CuInO2 (space group R3m) / DFT (PBEsol) / energy of formation: -0.90 eV per atom
Ga2Al3As5 (space group I-4m2) / PET-MAD-S 1.6+D3(BJ) (machine-learned potential) / energy of formation: -0.53 eV per atom
BaSrZr2O6 (space group Cmcm) / MACE-MPA-0+D3(BJ) (machine-learned potential) / energy of formation: -3.47 eV per atom
AlGaPAs (space group I2_12_12_1) / PET-MAD-S 1.6+D3(BJ) (machine-learned potential) / energy of formation: -0.56 eV per atom
WC-type niobium(III) nitride / DFT (PBE) / energy of formation: -1.17 eV per atom [measured: NbN (phase not stated): formation enthalpy = -236.4 kJ/mol, or -1.225 eV/atom (298.15 K)]
Ga2B3N2P3 (space group Cm) / DFT (PBEsol) / energy of formation: -0.32 eV per atom
PtPdSi (space group C2/m) / DFT (PBEsol) / energy of formation: -0.72 eV per atom
Al3AsSb2 (space group P3m1) / PBE+D3(BJ) / energy of formation: -0.16 eV per atom
Sn3PbTe4 (space group Pm-3m) / SevenNet-l3i5 (machine-learned potential) / energy of formation: -0.32 eV per atom
In4Ga2As5P (space group Cm) / MACE-MPA-0 (machine-learned potential) / energy of formation: -0.27 eV per atom
rhombohedral dibismuth triselenide (space group R-3m) / PET-OMat-S+D3(BJ) (machine-learned potential) / energy of formation: -0.39 eV per atom [measured: formation enthalpy = -139 kJ/mol (at 298 K, by electromotive force measurements)]
In6PNAs2Sb2 (space group Cm) / DFT-LDA (remark: doubtful: it includes the strain energy of another functional's geometry) / energy of formation: -0.04 eV per atom